Computed values

Crystal & Symmetry & System & expt. & Functional & Remark & Result \\
\hline
monoclinic WO3 & P21/c & +2% biaxial strain in the (001) plane & unstrained WO3 (P21/c): band gap = 2.6 eV & WC & - & computed band gap 1.3 eV \\
ordered Ga$_{0.5}$Al$_{0.5}$As & P3m1 & under biaxial strain of -1.5% in the (0001) plane & - & DFT (PBEsol) & - & hole eff. mass (directional harmonic avg.) 0.171 mₑ; energy difference ΔE with respect to the unstrained lattice 5.488 meV/atom; average of the two in-plane principal stresses (tension taken as positive) -2.574 GPa \\
PtHfSe$_{4}$ & P2/m & - & - & PBE+D3(BJ) & - & atomic volume 22 Å3/atom \\
YLaCo2Si2 & P4mm & - & - & DFT (PBE) & - & density of states within about 0.2 eV of the Fermi energy 0.771 states/eV per atom \\
InGa2AlSb4 & R3m & - & - & MACE-MPA-0 (machine-learned potential) & - & G$_{Hill}$ 22.71 GPa; Hill-averaged Young's modulus 58.65 GPa; C11 82.77 GPa; C12 30.64 GPa; C13 25.88 GPa; C33 90.87 GPa \\
4H-SnS$_{2}$ & P6$_{3}$mc & - & - & optB88-vdW & - & atomic volume 24 Å3/atom \\
CoFeMn & I4mm & uniaxial strain ∥ [100]: -1% & - & MEAM (force field) & - & atomic volume 12 Å3/atom \\
ordered Zn$_{0.5}$Hg$_{0.5}$Cl$_{2}$ & P$\bar{4}$m2 & - & - & HSE06@PBE & - & computed band gap 3.6 eV \\
CdNiO2 & P3m1 & on the lattice of CdZnO2 & - & DFT (PBE) & - & magnetization M 0.5 μB/atom \\
PtZrSi & Pnma & - & volume = 16.17 Å³/atom (295 K, diffraction) & PET-OMat-S (machine-learned potential) & - & atomic volume 17 Å3/atom \\
In$_{3}$PAsSb & Cm & -3.6% biaxial strain parallel to (001), zero out-of-plane strain & - & DFT (PBEsol) & - & energy difference ΔE with respect to the unstrained lattice 31.65 meV/atom; average of the two in-plane principal stresses (tension taken as positive) -5.113 GPa \\
chalcopyrite InCuSe$_{2}$ & - & -3% uniaxial deformation along [001], cell otherwise fixed & unstrained InCuSe2 (I-42d): highest zone-centre phonon = 212 cm⁻¹ (unpolarised far-infrared reflectivity) & MACE-MPA-0+D3(BJ) (machine-learned potential) & without LO-TO splitting & highest Γ-point phonon frequency 226 cm⁻¹ \\